DFT results

According to r2SCAN+rVV10, CdBe3Se4 (1 1 0) (No. 31) has an ionization energy of 6.31 eV.
According to r2SCAN+D4, TbGeSe3 (0001) (No. 148) (remark: 4f levels left out) has an ionization energy of 6.52 eV.
According to r²SCAN, the (001) surface of Sr2Ga2O5 (P21/c) has an ionization energy of 4.81 eV.
According to r2SCAN+rVV10, KGdO2 (10-14) (No. 166) has an ionization energy of 3.77 eV.
According to r²SCAN, Al2Si2O7 (1 1 0) (No. 12) has an ionization energy of 8.22 eV.
At the r²SCAN level, LiCaN (0 1 1) (No. 62) shows an ionization energy of 2.75 eV.
At the r²SCAN level, the (11-20) surface of Ga16As15I (P3m1) shows an ionization energy of 4.49 eV.
At the r²SCAN level, the (01-18) surface of Mg3ZnO4 (R-3m) shows an ionization energy of 5.14 eV.
At the r2SCAN+rVV10 level, CuBeGaSe3 (0 1 0) (No. 9) shows an ionization energy of 5.16 eV.
At the r²SCAN level, the (110) surface of Mg2ZnO3 (I4/mmm) shows an ionization energy of 5.00 eV.
At the r²SCAN level, LaYI2Cl4 (0 0 1) (No. 5) shows an ionization energy of 7.40 eV.
At the r²SCAN level, CdSb2O6 (0001) (No. 162) shows an ionization energy of 7.33 eV.
Measurements on CdSe (P63mc) find an ionisation energy of 6.62 eV (photoemission). According to r²SCAN, CdSe (1 0 0) (No. 225) has an ionization energy of 5.64 eV.
At the r2SCAN+rVV10 level, Hg3As4O12I2 (0 0 1) (No. 2) shows an ionization energy of 6.84 eV.
At the r2SCAN+rVV10 level, the (120) surface of TlVO3 (Pbcm) shows an ionization energy of 7.34 eV.
At the r²SCAN level, the (11-20) surface of AlRhO3 (R3c) shows an ionization energy of 5.74 eV.